Simulation summary

Task: estimate the HISS result for BaSO$_{3}$ (P2$_{1}$/m).
Answer: computed band gap 6.58 eV

Q: What does r²SCAN+rVV10+SOC give for FeAsSe (P21/c)?
A: The computed band gap is 0.58 eV.
Measurements on it find a band gap of 0.6 eV (Arrhenius slope of resistivity).

Q: What does PBEsol give for Ba$_{2}$GeO$_{4}$ (I4/mmm)?
A: The computed band gap is 2.50 eV.

Q: What does HSE12s+SOC give for the scandium zinc indium oxide ScZn$_{3}$InO$_{6}$ (R3m) (pressure: 4 GPa)?
A: The computed band gap is 3.53 eV.

Task: estimate the HSE06 result for intermetallic NaAu (Cmcm).
Answer: computed band gap 0.00 eV

Q: What does HISS give for WHfMoO6 (P312) (remark: doubtful)?
A: The computed band gap is 1.24 eV.

Q: What does DD-RSH-CAM give for ordered Sc$_{0.5}$Al$_{0.5}$N (Pmmn) (+3% [100] uniaxial strain)?
A: The computed band gap is 2.36 eV.

Q: What does EV93 give for Rb2PtSe2 (Immm) (on the lattice of Rb2PtS2)?
A: The computed band gap is 1.30 eV.